First-principles data

At the GGA-PBE level, DyMn$_{12}$B$_6$ (R-3m) shows a lattice constant a of 9.535 Å and a lattice constant c of 7.457 Å.
Experimentally, HfO2 (Fm-3m) has a volume of 11.15 Å³/atom (diffraction). At the revPBE level, cubic HfO2 (Fm-3m) shows a volume of 11.2 Å³ per atom.
According to RPBE, a nanosheet of NbMo2ReS8 has a computed smallest direct gap of 1.244 eV.
When AlGaO3 (alloy, R-3c) is measured, the band gap is 6.45 eV (film, XPS energy-loss onset). At the PBE0@PBE level, AlGaO3 (R32) shows a computed smallest direct gap of 6.318 eV.
At the SevenNet-l3i5 (machine-learned potential) level, IrRu$_2$NiGe$_2$ (P-4m2) shows a lowest optical phonon at the zone centre (negative if imaginary) of 64.79 cm⁻¹.
At the AM05 level, half-Heusler MnPdSb (F-43m) (ferromagnetic (001) sheets with alternating magnetization) (remark: doubtful: it includes the strain energy of another functional's geometry) shows an energy relative to the ferromagnetic start of 129.7 meV per Mn atom.
At the GGA-PBEsol level, Si2CGe (P3m1) shows a density of states within about 0.2 eV of the Fermi level of 0.262 states/eV per atom.
At the GGA-PBE level, PbGe$_7$ (Pmm2) (remark: without LO-TO splitting) shows a highest zone-center phonon of 265 cm⁻¹.
At the GGA-PBEsol level, CSi$_7$ (Pm) (-1.5% uniaxial deformation along [100]) shows a computed band gap of 0.00 eV.
At the PET-OMat-S (machine-learned potential) level, WTi$_3$Si$_2$Ge$_2$ (Pm) shows a formation energy of -0.33 eV per atom.
According to rev-vdW-DF2, ordered HfS$_{1.75}$Se$_{0.25}$ (P3m1) has a formation energy of -1.68 eV per atom.
According to GGA-PBE, Sn (P6$_3$/mmc) (remark: doubtful) has a density of states within about 0.2 eV of the Fermi level of 0.058 states/eV per atom.
At the PET-OMat-S (machine-learned potential) level, L12 TiPd3 (Pm-3m) shows a lowest optical phonon at the zone centre (negative if imaginary) of 127.2 cm⁻¹.
At the SevenNet-0 (machine-learned potential) level, InB$_4$N$_5$ (R3m) (remark: doubtful: it relaxed to a cell whose proportions differ from the given one's by over 8%) shows a formation energy of -0.53 eV per atom.
At the LDA (VWN) level, a sheet of AlS shows a computed smallest direct gap of 2.794 eV.
At the LDA level, MnCuCd$_2$ (P4/mmm) ((001) plane strained biaxially by +1.2%) shows a density of states within about 0.2 eV of the Fermi level of 0.580 states/eV per atom, a spin polarisation near the Fermi level of -50.92 % and a largest spin moment on one atom of 4.015 μB.